| formula | space group | case | functional | remark | result | experiment |
|---|---|---|---|---|---|---|
| tantalum oxide TaO2 | No. 141 | - | DFT-r2SCAN | - | density 10.04 g/cm³; mean distance to the nearest neighbour 2.006 Å; lattice constant a 4.012 Å; lattice constant c 8.751 Å; shortest distance from Ta to another atom 2.006 Å | TaO2 (phase not stated): density 10 g/cm³ (tetragonal) |
| B3AlNP3 | No. 38 | - | DFT-r2SCAN | - | density 2.936 g/cm³; mean distance to the nearest neighbour 1.824 Å; lattice constant a 3.194 Å; lattice constant b 6.417 Å; lattice constant c 9.180 Å; mean distance from the B site to its 4 nearest neighbours 1.931 Å | - |
| MoTe2F | No. 166 | - | DFT-PBEsol | - | density 6.914 g/cm³; mean distance to the nearest neighbour 2.443 Å; lattice constant a 3.509 Å; lattice constant c 25.01 Å; mean distance from the Mo site to its 6 nearest neighbours 2.723 Å | - |
| C28H10F8Se4 | No. 14 | - | HSE06+D3 | - | density 2.226 g/cm³; mean distance to the nearest neighbour 1.286 Å; lattice constant a 6.269 Å; lattice constant b 5.190 Å; lattice constant c 37.67 Å; β of the conventional cell 97.64 ° | - |
| barium iron lead oxide Ba2FePbO6 | No. 225 | - | DFT-PBEsol | not the ground state | density 7.688 g/cm³; lattice constant a 8.181 Å; mean distance from the Ba site to its 8 nearest neighbours 2.897 Å | - |
| CuSc4AlTe8 | P-42m | - | DFT-PBEsol | - | density 4.586 g/cm³; mean distance to the nearest neighbour 2.650 Å; lattice constant a 6.174 Å; lattice constant c 12.27 Å; mean distance from the Sc site to its 4 nearest neighbours 2.780 Å | - |
| Sn2Zn2SeTe3 | P3m1 | - | DFT-r2SCAN | - | density 4.936 g/cm³; mean distance to the nearest neighbour 2.699 Å; lattice constant a 4.269 Å; lattice constant c 17.69 Å; mean distance from the Sn site to its 3 nearest neighbours 2.899 Å | - |
| scandium rhodium cobalt silicide ScRhCoSi2 | No. 22 | - | DFT-r2SCAN | - | density 6.047 g/cm³; mean distance to the nearest neighbour 2.398 Å; lattice constant a 5.461 Å; lattice constant b 9.662 Å; lattice constant c 16.43 Å | - |
| W2IrRh3Al2 | Cmcm | - | DFT-r2SCAN | - | density 13.73 g/cm³; mean distance to the nearest neighbour 2.604 Å; lattice constant a 5.661 Å; lattice constant b 13.96 Å; lattice constant c 5.646 Å | - |
| intermetallic TaZn3 | No. 187 | - | DFT-PBEsol | - | density 10.29 g/cm³; mean distance to the nearest neighbour 2.702 Å; lattice constant a 2.818 Å; lattice constant c 8.847 Å; mean distance from the Zn site to its 12 nearest neighbours 2.768 Å | - |
| ordered Na0.5Li0.5Sn2Cl5 | No. 97 | - | DFT-r2SCAN | - | density 3.388 g/cm³; mean distance to the nearest neighbour 2.668 Å; lattice constant a 7.893 Å; lattice constant c 13.52 Å; mean distance from the Na site to its 10 nearest neighbours 3.387 Å | - |
| lutetium indium gallium nitride LuIn2Ga2N5 | No. 71 | - | DFT-r2SCAN | - | density 8.797 g/cm³; mean distance to the nearest neighbour 2.194 Å; lattice constant a 3.166 Å; lattice constant b 4.627 Å; lattice constant c 15.83 Å; mean distance from the Lu site to its 6 nearest neighbours 2.333 Å | - |
| cubic CsPbBr3 | Pm-3m | -3% uniaxial strain along [001] | DFT-PBEsol | - | density 4.882 g/cm³; mean distance to the nearest neighbour 3.134 Å; shortest distance from Cs to its first shell of neighbours 4.094 Å; longest distance from Cs to its first shell of neighbours 4.163 Å; mean transverse strain 0.358 % | unstrained CsPbBr3 (orthorhombic, Pnma): density 4.86 g/cm³ |
| intermetallic BaPd5 | No. 191 | - | DFT-r2SCAN | - | density 9.561 g/cm³; mean distance to the nearest neighbour 2.788 Å; lattice constant a 5.552 Å; lattice constant c 4.356 Å; mean distance from the Pd site to its first shell of neighbours 2.728 Å | density 9.66 g/cm³ (CaCu5 type, X-ray density, X-ray powder diffraction), a = 5.49, c = 4.34 Å (quoted from Pearson's handbooks) |
| intermetallic SmCoSn | No. 129 | - | DFT-PBEsol | - | density 8.245 g/cm³; mean distance to the nearest neighbour 2.724 Å; lattice constant a 4.405 Å; lattice constant c 6.807 Å; mean distance from the Sn site to its 4 nearest neighbours 2.565 Å | - |
| Hf2TiSiC4 | No. 156 | 10% unlike-species pairs, P3m1 ordering | DFT-HSE06 | - | density 7.309 g/cm³; mean distance to the nearest neighbour 2.015 Å; lattice constant a 3.404 Å; lattice constant c 21.77 Å | - |